According to DFT (r2SCAN), Bi2Sr3O8 (space group R-3m, no. 166) has a computed band gap of 1.7 eV.

At the WC level, Mo3W4Ta (space group Cmmm, no. 65) (uniaxial strain ε = +2% along [010]) shows a computed band gap of 0.0 eV.

At the LDA+SOC level, Ga2TeSe (space group Cm) (+4.5% shear strain between [100] and [010]) shows a density of states within about 0.2 eV of the Fermi level of 0.025 states/eV per atom.

According to DFT (PBE), a sheet of ZrHfSe4 (ε_biax = +2.4% in plane) has an electron affinity of 5.0 eV.

According to HSE06@PBE, Al2GaPAs2 (space group Imm2, no. 44) has a computed band gap of 2.2 eV.

As measured, HfN (Fm-3m) has a shear modulus of 174 GPa (rock salt), a Young's modulus of 464 GPa (NaCl type), a C11 of 679 GPa (rock salt) and a C12 of 119 GPa (295 K, neutron scattering). At the DFT (PBEsol) level, rock-salt HfN (space group Fm-3m) shows a density of states within about 0.2 eV of the Fermi level of 0.301 states/eV per atom, a mean Fermi velocity of 10.95 10⁵ m/s, a shear modulus (Hill average) of 173.0 GPa, a Young's modulus (Hill average) of 433.8 GPa, an elastic constant C11 of 655.1 GPa and an elastic constant C12 of 112.9 GPa.

According to DFT (r2SCAN), NbTi3ZrN5 (space group I4mm, no. 107) (under biaxial strain of +2.4% in the (001) plane) has a volume of 11 Å³ per atom.

At the optB88-vdW level, Al2In2N3Sb (space group P3m1, no. 156) shows a density of states within about 0.2 eV of the Fermi level of 0.139 states/eV per atom.